DFT results

DFT (LDA) run on ZnTe (P63mc), -1% biaxial strain in the (0001) plane finished: atomic volume = 27.6 Å³ per atom; vs experiment: unstrained ZnTe (F-43m): volume 28.22 Å³/atom (diffraction)
PBE+D3(BJ) run on HfVPtSe6 (P3m1), -2% biaxial strain in the (11-20) plane finished: atomic volume = 20.8 Å³ per atom
DFT-PBEsol run on orthorhombic HfNbTi2O8 (C222) finished: atomic volume = 12.4 Å³ per atom
DFT-PBE run on Cu3AsS4 (Pmn21) finished: atomic volume = 18.7 Å³ per atom; vs experiment: volume 18.27 Å³/atom (diffraction)
optB88-vdW run on Janus SnSSe finished: atomic volume = 25.5 Å³ per atom
DFT (r2SCAN) run on trigonal PbSi5C6 (P3m1) finished: atomic volume = 11.5 Å³ per atom
DFT (r2SCAN) run on CsCl-type ZnY finished: atomic volume = 22.7 Å³ per atom; vs experiment: volume 22.90 Å³/atom (diffraction)
SevenNet-0 (machine-learned potential) run on rhombohedral HfZrCSe (R3m), +1.2% biaxial strain in the (0001) plane finished: atomic volume = 16.7 Å³ per atom
PET-OMat-S (machine-learned potential) run on HfTi2NiSi4 (Pm) finished: atomic volume = 14.8 Å³ per atom
DFT-PBE run on rocksalt RbI (Fm-3m) finished: atomic volume = 52.6 Å³ per atom; vs experiment: volume 49.47 Å³/atom (diffraction)
PET-OMat-S (machine-learned potential) run on tetragonal GaInNSb (P4/mmm) finished: atomic volume = 19.0 Å³ per atom
DFT-PBE run on trigonal In2NAs (P3m1), +1.5% biaxial strain in the (0001) plane finished: atomic volume = 22.6 Å³ per atom
PET-OMat-S (machine-learned potential) run on monoclinic Zr6CN5 (P2/m), +2.4% uniaxial strain along [100] finished: atomic volume = 12.4 Å³ per atom
DFT-PBE run on Ni-diopside (CaNiSi2O6) finished: atomic volume = 11.3 Å³ per atom; vs experiment: volume 10.88 Å³/atom (diffraction)
DFT-PBEsol run on monoclinic InAlSe3 (C2/m), +4.5% uniaxial strain along [100] finished: atomic volume = 24.3 Å³ per atom
rSCAN run on face-centered cubic Au finished: atomic volume = 17.5 Å³ per atom; vs experiment: volume 16.96 Å³/atom (diffraction)
PET-OMat-S (machine-learned potential) run on Zr3PtS8 (R-3m), -1% biaxial strain in the (11-20) plane finished: atomic volume = 22.3 Å³ per atom
SevenNet-0+D3(BJ) (machine-learned potential) run on α-Cs3Sb2Cl9 (P321), -0.75% biaxial strain in the (11-20) plane finished: atomic volume = 33.2 Å³ per atom; vs experiment: unstrained Cs3Sb2Cl9 (P321): volume 33.68 Å³/atom (diffraction)
DFT (r2SCAN) run on wurtzite MgTe (P63mc) finished: atomic volume = 33.7 Å³ per atom; vs experiment: volume 32.42 Å³/atom (diffraction)
DFT-PBE run on orthorhombic ZrGeO4 (Cmmm) finished: atomic volume = 11.4 Å³ per atom; vs experiment: ZrGeO4 (I41/a): volume 10.41 Å³/atom (diffraction)
PET-OMAD-S (machine-learned potential) run on orthorhombic BaBr2 finished: atomic volume = 33.0 Å³ per atom; vs experiment: volume 33.90 Å³/atom (diffraction)
DFT-PBEsol run on orthorhombic Pb3ZrTi2O9 (Pmm2) finished: atomic volume = 13.3 Å³ per atom
GFN1-xTB (tight binding) run on α-Si3N4, -2.4% biaxial strain in the (0001) plane finished: atomic volume = 11.1 Å³ per atom; vs experiment: unstrained Si3N4 (P31c): volume 10.49 Å³/atom (diffraction)
DFT (r2SCAN) run on orthorhombic TaWC2 (Pmm2), -1% biaxial strain in the (001) plane finished: atomic volume = 10.8 Å³ per atom
DFT-PBE run on hexagonal Li3As (P63/mmc) finished: atomic volume = 16.1 Å³ per atom; vs experiment: volume 16.27 Å³/atom (diffraction)
EAM (force field) run on cubic Ni7Pd (Fm-3m) finished: atomic volume = 11.5 Å³ per atom
DFT-PBE run on hcp Hf (P63/mmc) (remark: doubtful) finished: atomic volume = 22.6 Å³ per atom; vs experiment: volume 22.38 Å³/atom (diffraction)
DFT-PBE run on orthorhombic W3O8 (Cmmm), +1.5% biaxial strain in the (001) plane finished: atomic volume = 12.0 Å³ per atom
DFT-PBE run on monoclinic ZnSiN2 (P21/c) finished: atomic volume = 11.2 Å³ per atom
DFT-PBE run on tetragonal CaRuO2Se (P4/mmm), at 10 GPa finished: atomic volume = 14.9 Å³ per atom
PET-MAD-S 1.6 (machine-learned potential) run on orthorhombic RbY2CuS4 (Cmcm) finished: atomic volume = 23.5 Å³ per atom
DFT-PBEsol run on CeCuBi (F-43m) (remark: doubtful) finished: atomic volume = 24.1 Å³ per atom